SnGeS4 in P-3m1 by HSE06@PBE -> computed min. direct gap 1.786 eV
PdNi<sub>3</sub>GeSi<sub>3</sub> in #6, +1% biaxial strain parallel to (100) by r²SCAN -> volume per atom 13.2 Å^3/atom
B2 MnHg, -1.5% biaxial strain parallel to (111) by LDA -> density of electronic states g(E) within roughly 0.4 eV on either side of the Fermi level 0.685 states/eV per atom, maximum spin magnetic moment on a single atom 3.664 μ_B; vs lab value: unstrained MnHg (Pm-3m): ordered moment = 3.7 μB (powder, for Mn, neutron diffraction)
Sc<sub>2</sub>PBr in #69, at 3 GPa by SCAN -> density of electronic states g(E) within roughly 0.2 eV on either side of the Fermi level 0.567 states/eV per atom
TlAlF4 in I4/mcm by PET-MAD-S 1.6 (machine-learned potential) -> volume per atom 13.7 Å^3/atom; vs lab value: volume = 14.11 Å³/atom (diffraction)
B1 PbTe by HSE03 -> computed band-gap energy 0.94 eV; vs lab value: band gap = 0.3 eV (approximate)
zinc-blende GaAs in F-43m, -1.2% biaxial strain in the (110) plane by GGA-PBE -> volume per atom 23.3 Å^3/atom; vs lab value: unstrained GaAs (F-43m): volume = 22.59 Å³/atom (diffraction)
Pt<sub>3</sub>PdGe<sub>2</sub>Si<sub>2</sub> in #6, -1.6% [100] uniaxial strain by PET-OMAD-S (machine-learned potential) -> volume per atom 15.4 Å^3/atom
Mg<sub>2</sub>AgSn<sub>2</sub> in #141 by GGA-PBE -> ΔE<sub>f</sub> -0.07 eV per atom
MnAlPb in #129 by SevenNet-l3i5 (machine-learned potential) -> ΔE<sub>f</sub> 0.06 eV per atom
EuZn2As2 in P-3m1 by MACE-MPA-0 (machine-learned potential) -> ΔE<sub>f</sub> -0.70 eV per atom
ReMo3S8 in P-6m2, No. 187, -3% uniaxial strain along [1-100] by GFN1-xTB (tight binding) (remark: doubtful: it relaxed to a cell whose proportions differ from the given one's by over 8%) -> density of electronic states g(E) within roughly 0.4 eV on either side of the Fermi level 0.204 states/eV per atom, elastic strain energy 5.711 meV/atom, σ<sub>uniaxial</sub> (tensile > 0) -3.479 GPa
TiTaCo<sub>6</sub> in #123, applied [110]–[001] shear of +1.12% by LDA -> computed band-gap energy 0.00 eV
VW2N3 in P-6m2 by SevenNet-0 (machine-learned potential) -> bulk modulus K 325 GPa
LaIrSi<sub>3</sub> in #107, (001) in-plane biaxial strain of -3%, no out-of-plane cell relaxation by GGA-PBEsol -> density of electronic states g(E) within roughly 0.2 eV on either side of the Fermi level 0.308 states/eV per atom, elastic strain energy 32.34 meV/atom, average in-plane stress (tensile positive) -10.38 GPa
Au<sub>3</sub>Cu<sub>2</sub>Ag<sub>3</sub> in #115, +3% biaxial strain parallel to (001) by MACE-MPA-0 (machine-learned potential) -> elastic strain energy 6.162 meV/atom, average in-plane stress (tensile positive) 1.723 GPa